First-principles data

Task: estimate the DFT (PBEsol) result for BaNiSn3 (space group I4mm) (+2% biaxial strain in the (001) plane, other dimensions held) (remark: without LO-TO splitting).
Answer: top optical phonon 191 cm⁻¹

Task: estimate the DFT (PBEsol) result for Ag<sub>2</sub>HgSiS<sub>4</sub> (space group I-42m, #121) (remark: doubtful).
Answer: mean electronic relative permittivity 8.451, mean lattice thermal conductivity at 300 K 0.615 W/(m K), lattice thermal conductivity across the c axis at 300 K 0.640 W/(m K), mean lattice thermal conductivity at 300 K with a single isotope of each element 0.617 W/(m K) and long-wavelength refractive index (mean over directions) 2.907

Task: estimate the DFT (PBEsol) result for ZnS (zinc(II) sulfide) (space group P6<sub>3</sub>mc, #186) (at 10 GPa).
Answer: volume 17.4 Å³ per atom
Experiment gives ZnS (8-layer polytype, P63mc) at ambient pressure a volume of 19.71 Å³/atom (diffraction).

Q: What does r2SCAN meta-GGA give for Sr2CdMoO6 (space group No. 87)?
A: The mean electron mass is 2.65 electron masses.

Task: estimate the r2SCAN meta-GGA result for B5P3Sb2 (space group R3m) (+1% biaxial strain in the (0001) plane).
Answer: strain normal to the (0001) plane -0.220 %

Q: What does HSE06+BSE give for RbBrF2 (space group P63/mmc) (+2% biaxial strain in the (0001) plane, other dimensions held)?
A: The binding energy of the lowest direct exciton is 3.803 eV and the energy of the lowest bright exciton is 3.137 eV.

Q: What does HSE06 hybrid DFT give for In<sub>3</sub>VNi<sub>2</sub>Se<sub>6</sub> (space group P-62m, #189) (remark: doubtful: the cell and its end members may not have kept one structure)?
A: The energy of mixing from InVSe2 and InNiSe2 in the P-6m2 structure is 41.76 meV/atom.

Q: What does DFT-LDA give for Ta<sub>2</sub>HfSiC<sub>4</sub> (space group P3m1, #156)?
A: The density of states within about 0.2 eV of the Fermi level is 0.359 states/eV per atom.

Task: estimate the WC result for CaGe<sub>4</sub>O<sub>9</sub> (space group C2, #5) (-1% biaxial strain in the (010) plane).
Answer: computed smallest direct gap 3.369 eV

Task: estimate the optB88-vdW result for In3BN3P (space group P3m1) (-2% biaxial strain in the (11-20) plane).
Answer: energy relative to the unstrained cell 9.840 meV/atom and mean in-plane stress, positive in tension -5.185 GPa

Task: estimate the HSE06 hybrid DFT result for Na<sub>2</sub>AlGaSe<sub>4</sub> (space group I-42m, #121).
Answer: computed band gap 3.03 eV

Task: estimate the HSE06 hybrid DFT result for Ga<sub>4</sub>P<sub>2</sub>AsSb (space group P3m1, #156).
Answer: energy of formation -0.36 eV per atom

Q: What does BLYP give for Pb<sub>3</sub>Si (space group Pmma, #51)?
A: The energy of formation is 0.25 eV per atom.

Q: What does MS2 give for LiYSTe (space group P3m1, #156)?
A: The volume is 26.4 Å³ per atom.

Task: estimate the DFT (PBEsol) result for Sr2AlNbO6 (space group Fm-3m) (+3% uniaxial strain along [111]).
Answer: static permittivity 31.9
Experimentally, unstrained Sr2AlNbO6 (Fm-3m) has a static permittivity of 25 (ceramic, microwave frequency).

Task: estimate the MS-PBEl result for Ru<sub>2</sub>CuAl (space group P4/mmm, #123).
Answer: energy of formation -0.16 eV per atom

Q: What does HSE06 hybrid DFT give for Pb<sub>3</sub>SnO<sub>6</sub> (space group R-3, #148)?
A: The volume is 14.3 Å³ per atom.

Task: estimate the PET-OMat-S (machine-learned potential) result for ZrCuGa (space group F-43m, #216).
Answer: shear modulus (Hill average) 59.44 GPa, Young's modulus (Hill average) 151.2 GPa, elastic constant C11 191.0 GPa, elastic constant C12 69.91 GPa, elastic constant C44 58.71 GPa and Poisson's ratio (Hill average) 0.272

Q: What does r2SCAN meta-GGA give for CsKNa<sub>2</sub>Te<sub>2</sub> (space group P4mm, #99) (+2.4% biaxial strain in the (110) plane, other dimensions held)?
A: The lowest optical phonon at the zone centre (negative if imaginary) is 46.12 cm⁻¹.

Task: estimate the HSE06 hybrid DFT result for PbZnSe<sub>2</sub> (space group R3m, #160).
Answer: computed band gap 1.26 eV

Q: What does HSE06 hybrid DFT give for Ti<sub>2</sub>HgIBr<sub>3</sub> (space group Cm, #8)?
A: The computed band gap is 0.65 eV.

Q: What does PET-MAD-S 1.6 (machine-learned potential) give for TaGaP (space group P4/nmm) (remark: without LO-TO splitting)?
A: The top optical phonon is 317 cm⁻¹.

Task: estimate the SevenNet-0 (machine-learned potential) result for In<sub>5</sub>AsSb<sub>4</sub> (space group I-4, #82).
Answer: lowest optical phonon at the zone centre (negative if imaginary) 48.17 cm⁻¹

Task: estimate the r2SCAN meta-GGA result for CsKZrF<sub>6</sub> (space group P312, #149) (remark: doubtful: two programs disagree under PBEsol).
Answer: lattice constant c 5.788 Å

Q: What does DFT (PBEsol) give for SrAuZnSi2 (space group I-4m2)?
A: The density of states within about 0.2 eV of the Fermi level is 0.225 states/eV per atom, the shear modulus (Hill average) is 51.11 GPa, the Young's modulus (Hill average) is 128.4 GPa, the elastic constant C11 is 154.3 GPa, the elastic constant C12 is 34.09 GPa and the elastic constant C13 is 63.02 GPa.

Task: estimate the r2SCAN meta-GGA result for Mg<sub>4</sub>LaY (space group F-43m, #216).
Answer: lattice constant a 8.670 Å, density 3.313 g/cm³, mean distance to the nearest neighbour 3.236 Å, shortest distance from Mg to its first shell of neighbours 3.058 Å and longest distance from Mg to its first shell of neighbours 3.073 Å

Task: estimate the r2SCAN meta-GGA result for Au2Cu (space group I4/mmm).
Answer: resistivity times mean free path, ρλ (in the basal plane) 8.002 10⁻¹⁶ Ω m² and resistivity times mean free path, ρλ (along c) 8.999 10⁻¹⁶ Ω m²

Task: estimate the AM05 result for AuBiTe<sub>2</sub> (space group R-3m, #166) (remark: doubtful: it includes the strain energy of another functional's geometry).
Answer: energy of formation -0.07 eV per atom

Task: estimate the DFT (PBEsol) result for Ba<sub>2</sub>Mg<sub>2</sub>As<sub>2</sub>O (space group I4/mmm, #139) (remark: doubtful: the gap is so narrow that the bands may be inverted).
Answer: mean electron mass 0.13 electron masses

Q: What does r2SCAN meta-GGA give for Ta2Pt2In (space group I4/mmm)?
A: The energy of formation is -0.50 eV per atom.

Task: estimate the SCAN result for ScNbP<sub>2</sub> (space group R3m, #160).
Answer: computed band gap 0.00 eV

Task: estimate the rVV10 result for FeSi<sub>2</sub> (iron disilicide) (space group P4<sub>2</sub>/mnm, #136) (remark: doubtful: it includes the strain energy of another functional's geometry).
Answer: energy of formation -0.05 eV per atom
In the lab, FeSi2 (Cmce) shows a formation enthalpy of -81.17 kJ/mol, or -0.28042 eV/atom.